compound, space group, system, theory, remark, result, measured
PtPd3Bi8, R-3, "(0001) surface, 7.8 Å film", r²SCAN+SOC, -, work function Φ 4.0 eV, -
BaAl2Te4(101) surface, "P4/nbm, #125", 7.8 Å thick film, DFT-PBEsol, -, surface energy γ 0.5 J m⁻², -
V2CrMn, "Fm-3m, #225", "neutral vanadium-on-chromium antisite defect, calculated in a cell of 32 atoms", DFT-HSE06, -, density of states within about 0.4 eV of the Fermi energy 0.548 states/eV per atom, -
WO2Cl2, "Cc, #9", "2D form, 3 monolayers", DFT-HSE06, -, theoretical Eg 3.3 eV, bulk WO2Cl2 (Cc): band gap = 2.8 eV (UV-vis diffuse reflectance)
Ta7Nb9, "Pm-3m, #221", "V_Ta⁰ (site 1 of 3), calculated in a cell of 32 atoms", DFT-HSE06, -, density of states within about 0.4 eV of the Fermi energy 0.959 states/eV per atom, -
YbCuPbSe3, Cmcm, "neutral Pb-on-Yb antisite, 36-atom cell, from the pure elements", DFT-PBEsol, -, formation energy E_f 3.7 eV, -
V4Co3Os, Im-3m, -, RPA@PBEsol, doubtful: it includes the strain energy of another functional's geometry, formation energy from the elements -0.1 eV per atom, -
CaBiO2I, "I4mm, #107", "In_Ca, substituted fraction x = 1/5", MS2, doubtful: it includes the strain energy of another functional's geometry, energy of substitution 4.5 eV, -
SrLiCuO2, P-4m2, -, evGW0@PBEsol, -, theoretical Eg 3.2 eV, -
TiMoSi3C5, "P3m1, #156", -, DFT-PBEsol, -, density of states within about 0.4 eV of the Fermi energy 0.337 states/eV per atom, -
PbCdSnTe3(010) surface, "Imm2, #44", 6.3 Å thick film, DFT-HSE06, -, ionization potential 4.5 eV, -
CaPtF6, "R-3, #148", -, DFT-HSE06, -, theoretical widest band gap in the vicinity of the Fermi level 4.933 eV; theoretical electronic gap between occupied and empty levels 4.933 eV, -
BaSr2Cu, "R3m, #160", "La_Sr (site 2 of 2), substituted fraction x = 1/14", MACE-MPA-0 (machine-learned potential), -, energy of substitution 0.2 eV, -
YCr2O6, "P-31m, #162", -, DFT-r2SCAN, -, net magnetic moment μ 0.3 μ_B/atom, -
AuGaSe2(010) surface, "Pna2_1, #33", 12.8 Å thick film, v2-sregTM, -, theoretical direct band gap 1.872 eV, -
SrCuGe, P63/mmc, "neutral Ge-on-Cu antisite, 24-atom cell", DFT-r2SCAN, -, density of states within about 0.4 eV of the Fermi energy 0.398 states/eV per atom, -
Ni6GeTe2, I4mm, "(100) surface, 3.7 Å film", optPBE-vdW, -, theoretical Eg 0.0 eV, -
Ni2InTe, "Pbcm, #57", -, r²SCAN+rVV10, -, density of states within about 0.4 eV of the Fermi energy 0.560 states/eV per atom, -
ZrSb, Cmcm, "(010) surface, 10.4 Å film", DFT-HSE06, -, theoretical Eg 0.0 eV, -
B2CS(110) surface, "I-42d, #122", 7.3 Å thick film, DFT-PBEsol, -, E_vac − E_CBM 4.4 eV, -
Rh3Pt5, "I4/mmm, #139", "Zn_Pt (next to 8 Pt and 4 Rh), 20% Zn-doped", DFT-HSE06, -, density of states within about 0.4 eV of the Fermi energy 0.796 states/eV per atom, -
ZrTaCo4, F-43m, "Y substituting for Zr, 1 in 4", r²SCAN+rVV10, -, density of states within about 0.4 eV of the Fermi energy 1.002 states/eV per atom; near-EF spin polarization -0.67 %; total spin moment ms of the cell 19.13 μB; largest atomic spin magnetic moment 1.443 μB, -
Zr4AuAg, P4/mmm, "(101) surface, 12.5 Å film", DFT-PBEsol, -, density of states within about 0.2 eV of the Fermi energy 0.856 states/eV per atom, -
Hf2FeCoNi5, "P-1, #2", -, DFT-r2SCAN, -, mean nearest-neighbour (NN) distance of nickel for a coordination number of 8 2.527 Å, -